Simulation summary

PBE0 run on BaO6SrTi2 (P4/mmm), P4/mmm order with 33% unlike pairs finished: theoretical electronic band gap = 3.93 eV; vs experiment: Ba0.5Sr0.5TiO3 (alloy, Pm-3m): optical gap = 3.96 eV (film)
PBE0 run on NbO5Ta (Pm), -2.25% uniaxial strain along [100] finished: theoretical electronic band gap = 3.76 eV
HSE06@PBE run on HgS4Zn3 (P-4m2), +2.4% biaxial strain in the (001) plane finished: theoretical electronic band gap = 2.26 eV
DFT (PBEsol) run on Lu2O7Si2 (C2/m), +1% biaxial strain in the (010) plane finished: theoretical electronic band gap = 4.59 eV; vs experiment: unstrained Lu2O7Si2 (C2/m): optical gap = 7.15 eV (10 K, exciton peak in synchrotron VUV luminescence excitation)
DFT-LDA run on NaTl (Fd-3m) finished: theoretical electronic band gap = 0.00 eV
WC run on Zr2TiVSi4 (Pmmm), at 5 GPa finished: theoretical electronic band gap = 0.00 eV
r2SCAN meta-GGA run on beta-SbO2 (C2/c) finished: theoretical electronic band gap = 2.74 eV; vs experiment: SbO2 (Pna21): band gap = 3.26 eV (powder, UV-vis absorption at room temperature)
DFT (PBE) run on B2 RuZr, at 2 GPa finished: theoretical electronic band gap = 0.00 eV